First-principles data

1. argutite (GeO₂), (100)-oriented surface, 11.1 Å thick film: HSE06@PBE calculated smallest direct gap 3.736 eV; vs expt.: bulk GeO2 (rutile, P42/mnm): band gap 4.68 eV (10 K, optical absorption)
2. NaBiS2 [R-3m], (11-20) surface, 4.1 Å film: HSE06@PBE calculated smallest direct gap 3.307 eV; vs expt.: NaBiS2 (alloy, Fm-3m): band gap 1.4 eV (nanostructure, optical absorption)
3. Ba2YTaO6 [Fm-3m]: DFT (r2SCAN) calculated smallest direct gap 3.916 eV; vs expt.: band gap 4.6 eV (powder, diffuse reflectance)
4. MoSSe [P6₃mc], two-dimensional crystal, 1L nanosheet: DFT-LDA calculated smallest direct gap 1.675 eV
5. SnTiS₄ [C2/m], two-dimensional crystal, 3 layers thick: DFT (r2SCAN) calculated smallest direct gap 0.942 eV
6. 2H-SiC, (101̄0)-oriented surface, 8.0 Å thick hydrogen-passivated film: DFT (r2SCAN) calculated smallest direct gap 3.657 eV; vs expt.: bulk SiC (cubic, F-43m): smallest direct gap 6.0 eV (300 K)
7. InS [P6₃/mmc], two-dimensional crystal, 2 layers thick: HSE06@PBE calculated smallest direct gap 2.159 eV; vs expt.: bulk InS (orthorhombic, Pnnm): smallest direct gap 2.58 eV (single crystal, 10 K, optical absorption)
8. BN [P6̄m2], two-dimensional crystal, 1L nanosheet: HSE06@PBE calculated smallest direct gap 6.114 eV; vs expt.: BN (hexagonal (layered), P63/mmc): smallest direct gap 6.42 eV (film, 300 K, photocurrent excitation spectroscopy)
9. AuLaO₂ [R3̄m], (112̄0)-oriented surface, 3.9 Å thick film: PBEsol+D3 calculated smallest direct gap 3.155 eV
10. corundum-type In₂O₃ [R3̄c]: DFT (r2SCAN) calculated smallest direct gap 1.808 eV; vs expt.: In2O3 (cubic, Ia-3): band gap 2.8 eV
11. Si2N2O [Cmc21], (010) surface, 5.5 Å film: DFT (PBE) calculated smallest direct gap 2.743 eV
12. Ag2CO3 [P21/m], (001) surface, 9.8 Å film: DFT (r2SCAN) calculated smallest direct gap 1.599 eV
13. ZnGeN₂ [R3m], (112̄0)-oriented surface, 6.4 Å thick film: DFT (PBEsol) calculated smallest direct gap 0.795 eV; vs expt.: bulk ZnGeN2 (orthorhombic, Pna21): band gap 3.3 eV
14. zinc-blende GaAs, (110)-oriented surface, 14.2 Å thick film: DFT (r2SCAN) calculated smallest direct gap 1.123 eV; vs expt.: bulk GaAs (F-43m): band gap 1.43 eV (bulk)
15. HfSiO4 [I41/amd]: HSE06@PBE calculated smallest direct gap 7.627 eV
16. wurtzite AlAs [P6₃mc], (112̄0)-oriented surface, 10.0 Å thick film: DFT (r2SCAN) calculated smallest direct gap 2.055 eV; vs expt.: bulk AlAs (F-43m): smallest direct gap 2.9 eV (300 K)
17. BAlAsBi [R3m]: HSE06@PBE calculated smallest direct gap 0.899 eV
18. rutile TiO₂, (110)-oriented surface, 16.2 Å thick film: DFT (PBEsol) calculated smallest direct gap 1.640 eV; vs expt.: bulk TiO2 (rutile, P42/mnm): smallest direct gap 3.2 eV
19. wurtzite SiGe [P63mc], (10-10) surface, 10.1 Å film, hydrogen-capped: DFT (PBEsol) calculated smallest direct gap 0.740 eV
20. KScO2 [R-3m], (11-20) surface, 9.6 Å film: hybrid DFT (HSE06) calculated smallest direct gap 3.688 eV
21. Sb₂Se₃ [Pnma]: HSE06@PBE calculated smallest direct gap 1.258 eV; vs expt.: smallest direct gap 1.22 eV
22. GaBSb₂ [P3m1], (112̄0)-oriented surface, 7.9 Å thick film: optB88-vdW calculated smallest direct gap 0.806 eV
23. Tl₂O [R3̄m], two-dimensional crystal, 2 layers thick: hybrid DFT (HSE06) calculated smallest direct gap 1.271 eV
24. LiSbTe2 [P-3m1], (10-10) surface, 14.8 Å film: DFT (PBE) calculated smallest direct gap 1.002 eV